Calculated properties

Calculations on Li16Ta2N8O (space group R-3) with DFT (PBE) yield an electron effective mass of 0.80 m_0.

With r2SCAN+rVV10, we obtain for BaO (space group P4/nmm) (on the lattice of PbO) (remark: doubtful) a harmonic mean of the directional hole effective masses of 1.473 m_0.

With r2SCAN+D3(BJ), we obtain for GaAl4Sb5 (space group No. 160) a lowest q = 0 optical phonon frequency ν_opt (minus sign if imaginary) of 36.96 cm^-1.

With DFT (LDA), we obtain for BiRuTi2O6 (space group No. 146) a DOS near EF (about ±0.2 eV) of 0.342 states/eV per atom.

With DFT (PBEsol), we obtain for MgZnTe2 (space group No. 156) (+4.5% biaxial strain in the (11-20) plane, other dimensions held) a lowest q = 0 optical phonon frequency ν_opt (minus sign if imaginary) of 40.78 cm^-1.

With DFT (r2SCAN), we obtain for bcc Mo a DOS near EF (about ±0.2 eV) of 0.562 states/eV per atom, a mean Fermi speed of 8.381 10⁵ m/s, a G_VRH of 127.8 GPa, a VRH-averaged elastic modulus E of 332.1 GPa, a C11 of 497.2 GPa and a C12 of 164.1 GPa. In experiments on it, the shear modulus is 120 GPa (polycrystal, arc-cast), the Young's modulus is 343 GPa (single crystal or bulk), the C11 is 463 GPa (single crystal, 293 K) and the C12 is 176 GPa (bcc).

With PBE+D3, we obtain for luzonite-type In3GaAs4 (space group No. 215) (+1.5% biaxial strain in the (001) plane) an average volume per atom of 27.8 Å³/atom.

With CHGNet 0.3.0 (machine-learned potential), we obtain for CuO (space group No. 131) (+2.4% uniaxial strain along [001]) a lowest q = 0 optical phonon frequency ν_opt (minus sign if imaginary) of 119.7 cm^-1.

Calculations on PtS2 (space group No. 164) (-0.8% uniaxial strain along [1-100]) with PBE+D3(BJ) yield a strain energy Es of 0.601 meV atom⁻¹ and a uniaxial stress (tension positive) of -1.376 GPa.

With DFT (PBE), we obtain for Ba2LaSbO6 (space group No. 148) a computed band gap of 3.85 eV.

Calculations on LaScSi2O7 (space group C2) with MACE-MPA-0 (machine-learned potential) yield an average volume per atom of 13.1 Å³/atom.

With DFT (PBEsol), we obtain for In5As4Sb (space group No. 119) (+0.75% shear strain between [100] and [001]) an average nearest-neighbor distance ⟨dNN⟩ of 2.659 Å, a distance from antimony to the closest atom in its first coordination shell of 2.773 Å and a distance from Sb to its farthest first-shell neighbor of 2.780 Å.

With DFT (PBE), we obtain for AlGa3O6 (space group No. 8) (-1% uniaxial strain along [001]) a distance from Ga to its farthest first-shell neighbor of 2.093 Å and a strain averaged over the two transverse directions of 0.305 %.

Calculations on tetragonal BaTiO3 (space group P4mm) with PBE0 yield a computed direct gap Eg,dir of 4.523 eV. In the lab, BaTiO3 (P4mm) shows a smallest direct gap of 3.05 eV (298 K, optical absorption).

With PW91, we obtain for KCrSe2 (space group No. 166) (+1.5% biaxial strain in the (0001) plane, other dimensions held) a total magnetic moment per atom of 0.75 Bohr magnetons per atom. As measured, unstrained KCrSe2 (R-3m) has a saturation moment per atom of 0.6825 μB (in a saturating field, 2 K, vibrating-sample magnetometry).

Calculations on AsTaSe4 (space group No. 65) with DFT (PBE) yield a ΔHf of -0.26 eV/atom.